Computed values

formula, symmetry, theory, calculated bandgap [eV], measured
příbramite (CuSbSe2), Pnma, r2SCAN+rVV10, 0.71, "optical gap = 1.05 eV (orthorhombic, single crystal, solvothermally grown)"
byströmite (MgSb2O6), -, HSE, 3.27, "optical gap = 4.3 eV (powder, optical)"
Sr2SiSe4, P21/m, HSE, 3.11, -
Hg2PdCl7, P-1, r2SCAN+rVV10, 0.44, -
PbGe3O6, P-3, HSE06+D3, 3.09, -
BaZnO2, P3121, DD-r2SCANH with spin-orbit coupling, 5.00, -
Cu2TiF6, P-31m, HSE, 2.04, -
KTlF2, P21/c, HSE, 4.44, -